Cd(VO)2(PO4)2 (P21/c): calculated and measured properties

### Volume
| source | value | notes |
|---|---|---|
| r2SCAN+U | 11.83 Å³/atom | calculated |
| measured | 11.81 Å³/atom | diffraction |